Calculated properties

Calculations on NaAsS2 (P21/c) with HSE06 yield an electronic permittivity of 4.99, a refractive index of 2.23, a birefringence of 0.372, a reflectance below the gap of 0.146 and an electronic polarisability of 12.9 Å³ per formula unit.
Calculations on LaC6N9 (Cmcm, orthorhombic) with r2SCAN yield an electronic permittivity of 2.98, an ionic permittivity of 2.58, a refractive index of 1.73, a birefringence of 0.506, a reflectance below the gap of 0.071 and an electronic polarisability of 22.9 Å³ per formula unit.
Calculations on Al4(P2S6)3 (C2, monoclinic) with HSE06 yield an electronic permittivity of 5.45, a refractive index of 2.33, a birefringence of 0.470, a reflectance below the gap of 0.160 and an electronic polarisability of 81.8 Å³ per formula unit.
Calculations on In2Ga4O9 (P-3c1, trigonal) with HSE06 yield an electronic permittivity of 3.99, a refractive index of 2.00, a birefringence of 0.036, a reflectance below the gap of 0.111 and an electronic polarisability of 19.0 Å³ per formula unit.
With r²SCAN and r²SCAN+rVV10, we obtain for Tl2AgI3 (R-3) an electronic permittivity of 6.30, an ionic permittivity of 12.9, a refractive index of 2.51, a birefringence of 0.031, a reflectance below the gap of 0.185 and an electronic polarisability of 31.4 Å³ per formula unit.
Calculations on Co3MnSe4 (P-43m) with HSE06 yield an electronic permittivity of 7.05, a refractive index of 2.65, a birefringence of 0.000, a reflectance below the gap of 0.205 and an electronic polarisability of 27.4 Å³ per formula unit.
With HSE06, we obtain for SrV(PO4)2 (C2/m, monoclinic) an electronic permittivity of 3.29, a refractive index of 1.81, a birefringence of 0.146, a reflectance below the gap of 0.084 and an electronic polarisability of 15.7 Å³ per formula unit.
With HSE06, we obtain for Ba2Nb2O7 (Cmc2_1, orthorhombic) an electronic permittivity of 4.15, a refractive index of 2.04, a birefringence of 0.113, a reflectance below the gap of 0.117 and an electronic polarisability of 20.2 Å³ per formula unit.
Calculations on RbY(SeO3)2 (Pnma, orthorhombic) with HSE06 yield an electronic permittivity of 2.83, a refractive index of 1.68, a birefringence of 0.102, a reflectance below the gap of 0.065 and an electronic polarisability of 15.9 Å³ per formula unit.
With r²SCAN and r²SCAN+rVV10, we obtain for AgCd2InSe4 (I-42m, tetragonal) an electronic permittivity of 7.33, an ionic permittivity of 3.13, a refractive index of 2.71, a birefringence of 0.003, a reflectance below the gap of 0.212 and an electronic polarisability of 36.3 Å³ per formula unit.
Calculations on CaTi3(BO3)4 (C2, monoclinic) with r²SCAN+U and HSE06 (remark: has imaginary modes) yield an electronic permittivity of 3.77, a refractive index of 1.94, a birefringence of 0.057, a reflectance below the gap of 0.102, an electronic polarisability of 23.5 Å³ per formula unit and a highest polar longitudinal frequency of 1450 cm-1.
With HSE06, we obtain for YTiO3 (Cc, monoclinic) an electronic permittivity of 5.10, a refractive index of 2.26, a birefringence of 0.237, a reflectance below the gap of 0.149 and an electronic polarisability of 8.79 Å³ per formula unit. In experiments on YTiO3 (Pnma), the electronic permittivity is 4.1 (along a, 25 K, far-infrared ellipsometry).
Calculations on Mn4OF6 (P4_2/nmc, tetragonal) with r²SCAN+U and HSE06 yield an electronic permittivity of 2.65, an ionic permittivity of 8.83, a refractive index of 1.63, a birefringence of 0.013, a reflectance below the gap of 0.057 and an electronic polarisability of 11.2 Å³ per formula unit.
With r²SCAN and r²SCAN+rVV10, we obtain for α-ZnCl2 an electronic permittivity of 3.00, an ionic permittivity of 2.24, a refractive index of 1.73, a birefringence of 0.033, a reflectance below the gap of 0.072 and an electronic polarisability of 6.87 Å³ per formula unit. As measured, it has a refractive index of 1.713 (α, at 589 nm, higher of two principal indices).
With HSE06, we obtain for PdGaCrO6 (P4_2nm, tetragonal) an electronic permittivity of 10.9, a refractive index of 3.30, a birefringence of 0.248, a reflectance below the gap of 0.286 and an electronic polarisability of 16.4 Å³ per formula unit.
With r2SCAN, we obtain for Rb2Sr(SeO4)2 (R-3m, rhombohedral) (remark: has imaginary modes) an electronic permittivity of 2.67, a refractive index of 1.63, a birefringence of 0.022, a reflectance below the gap of 0.058, an electronic polarisability of 18.0 Å³ per formula unit and a highest polar longitudinal frequency of 941 cm-1.